Calculated properties

Experimentally, TaGaO4 (P2/c) has a band gap of 4.61 eV (powder, diffuse reflectance). Within DD-r2SCANH, wolframite-type TaGaO₄ (P2/c) is found to have a calculated largest gap near EF of 5.983 eV and a calculated E_gap (HOMO-LUMO) of 5.983 eV.
In4AlGa5As8Bi2 (C2) was studied in r2SCAN meta-GGA, where its mixing enthalpy with respect to I4̄m2 In₂Al₃As₄Bi and I4̄m2 In₂Ga₃As₄Bi equals 4.633 meV per atom.
The neutral V_In defect (site 3 of 3) in Al₂In₃N₃P₂ (Cm) (30-atom supercell) was studied in PBEsol+SOC (remark: doubtful: the moment doesn't fit the electron count, so bands are partly filled on this k-mesh), where its net spin magnetic moment per cell equals 0.836 μB, its max. atomic spin moment ms equals 0.268 μB and its magnitude of the largest atomic orbital magnetic moment equals 0.001 μB.
Sc₃CAs (Cmcm) was studied in DFT-LDA, where its near-Fermi-level density of states (DOS, window half-width ≈ 0.4 eV) equals 0.772 states/eV per atom.
Within r2SCAN+D3(BJ), Zn₂CuP₂O₈(001) surface (P1̄) (12.3 Å thick film) is found to have a max. atomic spin moment ms of 0.695 μB.
The Fe_Cu defect in Cu₄AuGd (F4̄3m) (substituted fraction x = 1/16) was studied in HSE06 hybrid DFT (remark: doubtful: it includes the strain energy of another functional's geometry), where its substitution energy equals 0.76 eV.
Within r2SCAN meta-GGA, the neutral V_Nb defect in NbTa₂N₃ (P6₃/mmc) (48-atom supercell) is found to have an avg. 1NN radial relaxation around the defect (+ outward, − inward) of 0.021 Å and a maximum change in position of a host atom of 0.164 Å.
Within r2SCAN meta-GGA, IrRuLaB₂(100) surface (I4̄m2) (7.8 Å thick film) is found to have a near-Fermi-level density of states (DOS, window half-width ≈ 0.2 eV) of 0.467 states/eV per atom.
Ti substituting for Nb in a sheet of NbAsSe5 (1 in 4) was studied in r2SCAN meta-GGA, where its near-Fermi-level density of states (DOS, window half-width ≈ 0.4 eV) equals 0.324 states/eV per atom.
Within DFT (PBEsol), NiCo₄Fe(112̄0) surface (P3m1) (7.4 Å thick film) is found to have a surface formation energy of 2.83 J/m^2.
Within HSE06 hybrid DFT, Hf substituting for Ta in K3Ta2BiO9 (P-3m1) (1 in 4) (remark: doubtful) is found to have a net spin magnetic moment per cell of 1 μB.
SnAgNb₄C₂(112̄0) surface (P6̄m2) (4.8 Å thick film) was studied in r2SCAN meta-GGA, where its WF equals 3.96 eV.
Within HSEsol, a (001)-oriented film of GaAg₆Au₅ (approximately 12 Å in thickness, {110}-oriented in the parent tetragonal frame, indium in place of the outermost silver) (remark: doubtful) is found to have a WF of 4.29 eV.
SnRh₂Y(101̄0) surface (P6₃/mmc) (3.8 Å thick film) was studied in r2SCAN+D3(BJ), where its WF equals 3.46 eV.
Within HSE06 hybrid DFT, In substituting for Ge in Ta6AlGe (Pm-3) (1 in 4) is found to have a substitution energy of 1.00 eV.
Within rev-vdW-DF2, Bi₈Se₅STe₆ (Pm) is found to have a calculated density of 7.546 g cm⁻³, an average nearest-neighbour interatomic distance of 3.022 Å, an a-axis length of 7.411 Å, a b lattice parameter of 4.278 Å, a unit cell dimension c of 20.03 Å and an angle between the a and c axes of the conventional cell of 97.11 degrees.
The neutral Cu_Nb defect in CuRu₂Nb (P4/mmm) (32-atom supercell) was studied in r2SCAN meta-GGA, where its avg. 1NN radial relaxation around the defect (+ outward, − inward) equals -0.031 Å and its maximum change in position of a host atom equals 0.034 Å.
Within DFT-LDA, AlGaCu(100) surface (P4/nmm) (10.2 Å thick film) (remark: doubtful) is found to have a WF of 4.71 eV.
Within DFT (PBEsol), the neutral Sb_Hf defect in Ni₄ZrHf₂Sb₄ (I4̄2m) (33-atom cell, chemical potentials of the pure elements) is found to have an E_form of 3.03 eV.
Within r2SCAN meta-GGA, the (11-20) surface of NiCu3Al6 (P3m1) (8.2 Å film) is found to have a WF of 4.74 eV.
In₂ZnCu₂Se₅ (Cm) was studied in SG4 (remark: doubtful: it includes the strain energy of another functional's geometry), where its ΔHf equals -0.41 eV/atom.
Within r2SCAN meta-GGA, the neutral V_Ca defect in Mg₅Ca₂As₃N₂ (I4/mmm) (24-atom cell, chemical potentials of the pure elements) is found to have an E_form of 5.29 eV.
Within PET-OMat-S+D3(BJ) (machine-learned potential), WYN₃ (Ama2) is found to have a volume per atom of 14.7 A^3/atom.
The (010) surface of Cu5Sb (C2/m) (5.6 Å film) was studied in r2SCAN meta-GGA, where its calculated energy band gap equals 0.00 eV.